Computed values

LDA predicts that YNbO4 (yttrium niobate) (P-4m2, #115) has a computed smallest direct gap of 2.081 eV. When YNbO4 (C2/c) is measured, the optical gap is 4.4 eV (at an unstated temperature, from Tauc plots of transmittance, on a single crystal). GW (G0W0@PBEsol) gives B1 sodium chloride a computed smallest direct gap of 8.053 eV. When it is measured, the band gap is 8.5 eV. HSE06@PBE predicts that GaBPAs (R3m, #160) has a computed smallest direct gap of 1.959 eV. r2SCAN predicts that InGaAlSb3 (Imm2, #44) (shear strain of +4.5% between the [010] and [100] directions) has a computed smallest direct gap of 0.512 eV. r2SCAN gives ScAl3N4 (Cm, #8) a computed smallest direct gap of 4.205 eV. GLLB-SC gives calcite-type scandium borate a computed smallest direct gap of 7.851 eV. HSE06@PBE predicts that spinel Y2CdS4 ((001) plane strained biaxially by +1%) has a computed smallest direct gap of 2.119 eV. PBE0@PBE gives GeBi2Sb2Se7 (P3m1) (remark: doubtful: the step to a band edge, which was taken from another method's bands, may not hold here) a computed smallest direct gap of 0.742 eV. revPBE predicts that MgZnGe2O6 (Pmc21, #26) has a computed smallest direct gap of 2.319 eV. PBEsol gives SrCaNCl (R3m, #160) ((0001) biaxial strain, ε_∥ = +3.6%, ε_⊥ = 0) a computed smallest direct gap of 2.268 eV. PBE predicts that a 2D sheet of In4Se3S has a computed smallest direct gap of 1.655 eV. HSEsol gives BiCl3 (bismuth chloride) (Pm-3m, #221) ((001) plane strained biaxially by -2%) a computed smallest direct gap of 1.242 eV. GW (G0W0@PBE) gives MoAsF (R3m, #160) a computed smallest direct gap of 1.891 eV. PBE0@PBE predicts that SnGeSi2O8 (C2, #5) ((010) biaxial strain, ε_∥ = +2%, ε_⊥ = 0) has a computed smallest direct gap of 6.127 eV. LDA gives wurtzite GaAs (P63mc) (on the lattice of AlAs) a computed smallest direct gap of 0.447 eV. As measured, unstrained GaAs (F-43m) has a band gap of 1.35 eV (direct). SCAN gives rhombohedral cadmium metastannate a computed smallest direct gap of 1.737 eV. In experiments on it, the band gap is 3.07 eV (ilmenite). HSE06 predicts that InGaSe2 (I222, #23) ((001) plane strained biaxially by +3.6%) has a computed smallest direct gap of 0.692 eV. PBE+D3(BJ) predicts that InGaSSe (P-6m2, #187) (-1% uniaxial strain parallel to [0001]) has a computed smallest direct gap of 0.574 eV. PBE gives InAl3P4 (R3m) (+0.75% biaxial strain in the (10-10) plane) a computed smallest direct gap of 1.754 eV. HSE06 gives ZrSi2O6 (C222) a computed smallest direct gap of 6.965 eV. HSE06 gives 33R-silicon carbide (+0.8% uniaxial strain parallel to [0001]) a computed smallest direct gap of 4.123 eV. In experiments on unstrained SiC (3C, F-43m), the smallest direct gap is 5.8 eV (X5v-X1c critical point transition, assigned with band calculation, reflectivity). rev-vdW-DF2 predicts that Ga2CS (R3m, #160) (+1% uniaxial strain parallel to [0001]) has a computed smallest direct gap of 1.051 eV. HSE06@PBE gives SnSiO4 (P21, #4) a computed smallest direct gap of 4.372 eV. optB88-vdW predicts that Pb2SSe (P4/mmm, #123) has a computed smallest direct gap of 0.406 eV. When PbS0.5Se0.5 (alloy, Fm-3m) is measured, the band gap is 0.33 eV (300 K). AM05 gives Ge7SeTe6 (R3) (-3.6% biaxial strain in the (0001) plane) (remark: doubtful: the gap is so narrow that the bands may be crossed or inverted) a computed smallest direct gap of 0.450 eV. HSE06@PBE predicts that MgZn2S2Te (Imm2) has a computed smallest direct gap of 2.044 eV. HSE03 gives SnGeO4 (Cmmm, #65) ((001) biaxial strain, ε_∥ = +3%, ε_⊥ = 0) a computed smallest direct gap of 2.017 eV. PBEsol predicts that Ga3B2As5 (R3m, #160) (remark: doubtful: the gap is so narrow that the bands may be crossed or inverted) has a computed smallest direct gap of 0.036 eV. r2SCAN gives Pb2ZrSnO6 (Fm-3m) a computed smallest direct gap of 3.034 eV. HSEsol gives rutile HfO2 (P42/mnm) a computed smallest direct gap of 5.590 eV. Experiment gives HfO2 (monoclinic, P21/c) a smallest direct gap of 5.61 eV (powder, 300 K, diffuse reflectance). PBE predicts that TaNbO5 (P2/m) (-1.5% biaxial strain in the (100) plane, other dimensions held) has a computed smallest direct gap of 2.840 eV. GLLB-SC gives HfMoO5 (Pm, #6) a computed smallest direct gap of 2.040 eV.